How well do first-principles methods describe B2 ScRh (Pm-3m)?

Debye temperature. Calculations give 391.1 K with PET-OMat-S (machine-learned potential), 364.1 K with DFT (LDA), 367.7 K with DFT-PBEsol, 340.1 K with PET-OMAD-S (machine-learned potential) and 367.5 K with DFT (r2SCAN). Measurements give 409 K (CsCl type, calorimetric, extrapolated to 0 K).

Lattice constant a. Calculations give 3.169 Å with revPBE+D3, 3.2 Å with vdW-DF3-opt2, 3.249 Å with revPBE, 3.229 Å with DFT-PBE, 3.187 Å with DFT-PBEsol, 3.211 Å with DFT (r2SCAN), 3.205 Å with hybrid DFT (HSE06), 3.204 Å with r²SCANh, 3.199 Å with r²SCAN+rVV10, 3.153 Å with DFT (LDA), 3.187 Å with PBE+D3, 3.217 Å with optB88-vdW, 3.206 Å with PBE0 and 3.244 Å with rVV10. Measurements give 3.206 Å (CsCl type) and 3.204 Å (diffraction).

Formation energy. Calculations give -1.075 eV/atom with DFT (r2SCAN), -1.038 eV/atom with rev-vdW-DF2, -0.994 eV/atom with revPBE, -1.062 eV/atom with revPBE+D3, -1.237 eV/atom with hybrid DFT (HSE06), -1.035 eV/atom with DFT (LDA), -1.069 eV/atom with LAK, -1.009 eV/atom with DFT-PBE, -1.002 eV/atom with PET-OMat-S (machine-learned potential), -1.08 eV/atom with optB88-vdW, -1.303 eV/atom with HSE06+D3, -1.032 eV/atom with BEEF-vdW, -1.014 eV/atom with DFT-PBEsol and -1.27 eV/atom with PBE0. Experiment gives -189 kJ/mol, or -0.9794 eV/atom (formation enthalpy, powder, direct synthesis calorimetry) and -189 kJ/mol, or -0.979 eV/atom (formation enthalpy).